## ZrTiSi [P31m]
LDA results
density of states N(E) averaged over approximately EF ± 0.4 eV: 0.815 states/eV per atom

## UCu2Si2 [I4/mmm], (100)-oriented surface, 3.9-Å-thick slab
GGA-PBEsol results
mean NN distance: 2.436 angstrom
slab thickness between the outermost nuclei: 2.099 angstrom
shortest interatomic distance: 2.322 angstrom

## La2Cu3Si [P6_3/mmc], (10-10)-oriented surface, 14.3-Å-thick slab
PET-MAD-S 1.6 (machine-learned potential) results
surface energy: 1.03 J m-2

## AgAlO2 [Pna2_1], germanium-for-silver substitution (GeAg), 1 of 8 replaced
r²SCAN results
lattice parameter a: 5.531 angstrom
unit cell dimension b: 7.105 angstrom
c lattice constant: 5.191 angstrom
mean dopant–neighbour distance over the 4 closest atoms: 2.256 angstrom
volume change per atom: -0.048 %

## PdF4 [Cmce], freestanding sheet, 1-layer slab
r2SCAN+D3(BJ) results
formation enthalpy: -1.23 eV atom⁻¹

## RuGeSi [P4/nmm], (001)-oriented surface, 21.5-Å-thick slab
GGA-PBEsol results
density of states N(E) averaged over approximately EF ± 0.2 eV: 0.340 states/eV per atom

## ZrPd2In [P4/mmm], (110)-oriented surface, 4.8-Å-thick slab
PET-MAD-S 1.6 (machine-learned potential) results
surface energy: 1.11 J m-2

## MoWRh6Al4 [I4/mmm]
optPBE-vdW results
density of states N(E) averaged over approximately EF ± 0.4 eV: 0.435 states/eV per atom
mixing enthalpy with respect to P4/mmm WRh3Al2 and P4/mmm MoRh3Al2: -1.670 meV/atom

## ZnIn2Se4 [P-42m], neutral zinc vacancy (VZn), 28-atom host supercell, chemical potentials taken from the elemental phases
r2SCAN+D3(BJ)-ATM results
defect formation energy: 3.37 eV

## Mg2ZnSn5O8 [Pmm2], antimony-for-magnesium substitution (SbMg) (site 2 of 2), 1 of 4 replaced
r2SCAN+rVV10 results
calculated widest DOS gap near the Fermi level EF: 0.904 eV
calculated gap between the highest occupied and lowest unoccupied levels: 0.000 eV

## Co3AuSb12 [R-3], neutral gold-on-antimony antisite defect (AuSb) (next to 2 Co), 32-atom host supercell, chemical potentials taken from the elemental phases
r2SCAN+rVV10 results
remark: doubtful: it includes the strain energy of another functional's geometry
defect formation energy: 0.91 eV

## InGa4NAs4 [Cm], neutral Ga vacancy (site 3 of 4), 30-atom cell, from the pure elements
LDA results
remark: doubtful: it includes the strain energy of another functional's geometry
defect formation energy: 3.23 eV

## α-Cu3V2O8 [P-1], tin-for-vanadium substitution (Sn_V), 1 of 4 replaced
HISS results
calculated gap between the highest occupied and lowest unoccupied levels: 1.863 eV
total spin moment per cell: 5 μB
maximum local spin moment: 0.804 μB

## Ta2Sn3Se10 [P-1], Bi substituting for Sn (site 1 of 2), 1 in 6
rVV10 results
ΔE_sub: 0.45 eV

## WMoSSe3 [P2_1/m], freestanding sheet, 2 layers thick
LDA results
E_vac − E_VBM: 5.11 eV

## Pd [Fm-3m]
GGA-PBEsol results
density of states N(E) averaged over approximately EF ± 0.4 eV: 1.771 states/eV per atom

## SiSe2 [P2_1/c], lead-for-silicon substitution (PbSi) (site 2 of 2), 1 of 8 replaced
HISS results
calculated gap between the highest occupied and lowest unoccupied levels: 1.802 eV

## stannite-type Cu2MnGeSe4, neutral selenium-on-germanium antisite defect (SeGe), 32-atom host supercell, chemical potentials taken from the elemental phases
r²SCAN results
defect formation energy: 2.20 eV

## KNaLaNbO5 [P4/nmm], (100)-oriented surface, 5.8-Å-thick slab
HSE06 results
calculated electronic band gap: 4.15 eV

## SnZrS3 [Pnma], (010) surface, 3.7 Å film
r²SCAN results
E_vac − E_VBM: 6.43 eV

## WVO4 [Pmn2_1]
PBEsol+DMFT results
maximum long-time d-shell magnetic moment in the paramagnetic phase: 1.823 μB
maximum equal-time d-shell moment: 2.170 μB

## WSeTe [C2/m], freestanding sheet, 2 layers thick
rev-vdW-DF2 results
calculated electronic band gap: 0.00 eV

## BiGaSnTe [R3m], freestanding sheet, 2 layers thick
LDA results
density of states N(E) averaged over approximately EF ± 0.2 eV: 0.089 states/eV per atom

## Li3SrNb4O12 [Im-3], nitrogen-for-oxygen substitution (NO), 1 of 24 replaced
vdW-DF-cx results
remark: doubtful: it includes the strain energy of another functional's geometry
ΔE_sub: 3.08 eV

## CdCN2 [R-3m], arsenic-for-cadmium substitution (AsCd), 1 of 8 replaced
vdW-DF-cx results
remark: doubtful
total spin moment per cell: 0.000 μB
maximum local spin moment: 0.000 μB

## B2 HfRu [Pm-3m]
SevenNet-l3i5 (machine-learned potential) results
formation enthalpy: -0.81 eV atom⁻¹
experiment: formation enthalpy = -183.6 kJ/mol (calorimetry)

## BaNi2Ga2 [Cmcm], neutral barium vacancy (VBa), 30-atom simulation cell
BEEF-vdW results
density of states N(E) averaged over approximately EF ± 0.4 eV: 0.629 states/eV per atom

## InAlPSb [P3m1], (11-20)-oriented surface, 8.5-Å-thick slab
vdW-DF2 results
CBM depth below vacuum: 3.90 eV

## NbW4S10 [Cm], neutral sulfur vacancy (VS) (site 3 of 10), 30-atom simulation cell
rev-vdW-DF2 results
density of states N(E) averaged over approximately EF ± 0.4 eV: 0.278 states/eV per atom

## Sc2InN, film, in (10-10) orientation,, slab thickness of about 14 Å, indexed in the ordered cell, In atoms nearest the surface replaced with Ga
HSE06 results
density of states N(E) averaged over approximately EF ± 0.2 eV: 0.485 states/eV per atom

## Ni3ZnSi2 [P6/mmm], Pd substituting for Ni, 1 in 18
r²SCAN results
ΔE_sub: 0.23 eV

## CaAuZn3 [Cmcm]
r²SCAN results
density of states N(E) averaged over approximately EF ± 0.2 eV: 0.410 states/eV per atom